[r2SCAN] CaSrZr2O6 (P4/mmm): volume = 14.1 Å³/atom
[PBEsol] Ti₂ScAlO₆ (P4/mmm, no. 123): net magnetic moment = 0.20 μB/atom
[LDA] GeScSb₃S₇ (P3m1, no. 156), uniaxially strained by -2% along [0001]: energy relative to the unstrained cell = 1.296 meV/atom, uniaxial stress, positive in tension = -1.002 GPa
[r2SCAN] Nb3TaO8 (Cmmm), on the lattice of Nb3VO8: density of states within about 0.4 eV of the Fermi level = 0.331 states/eV per atom
[PBEsol] GaAlSb₂ (Pmc2₁, no. 26): mean electron effective mass = 0.13 m_e
[PBE+D3(BJ)] VMoS₃Se (P3m1, no. 156): density of states within about 0.2 eV of the Fermi level = 0.237 states/eV per atom, spin polarisation near the Fermi level = -30.48 %, largest spin moment on one atom = 0.726 μB
[PBEsol] TaVNb₂S₁₀ (Cm, no. 8): volume = 23.1 Å³/atom
[r2SCANh] wurtzite InAs: calculated band gap = 0.66 eV; vs experiment: InAs (wurtzite, P63mc): band gap 0.44 eV (nanostructure, 300 K, polarized photocurrent spectroscopy)
[PBE] Na₂HgI₄ (I-4, no. 82): volume = 46.8 Å³/atom
[r2SCAN] Sc₅GaN₆ (P-6m2, no. 187): transverse speed of sound in a polycrystal = 4.285 km/s, elastic Debye temperature = 607.0 K
[HSE06@PBE] Pb2BiNbO6 (Pmm2), at 2 GPa: calculated band gap = 2.18 eV
[PBE] n = 2 Ruddlesden–Popper Sr₃Ti₂O₇, (001) in-plane biaxial strain of +1%: hole mass (harmonic mean over directions) = 1.448 m_e, energy relative to the unstrained cell = 2.064 meV/atom, mean in-plane stress, positive in tension = 2.555 GPa